* hexagonal Ga2Cu3P4 (No. 187): r²SCAN+rVV10 volume 16.9 Å³/atom
* monoclinic In2GeTe4 (No. 11): r²SCAN+rVV10 formation energy -0.28 eV/atom
* orthorhombic Cr2WV (No. 65): r²SCAN magnetic moment 0.00 μB/atom
* V2BeP (P21/m), (11-2) surface: r²SCAN surface energy 2.04 J/m2
* cubic BiFeZr (No. 216): PBEsol shear modulus 59 GPa, Young's modulus 152 GPa
* fcc Zr: r²SCAN volume 23.3 Å³/atom [expt.: Zr (Im-3m): volume = 23.72 Å³/atom (diffraction)]
* orthorhombic CoNa3O4 (No. 31): r²SCAN+U largest atomic moment 2.41 μB, magnetisation 0.40 T, lead of parallel spins over the best other order 2 meV per magnetic atom
* Cu2CdGeTe3Se (Cm): HSE06+D3 volume 26.0 Å³/atom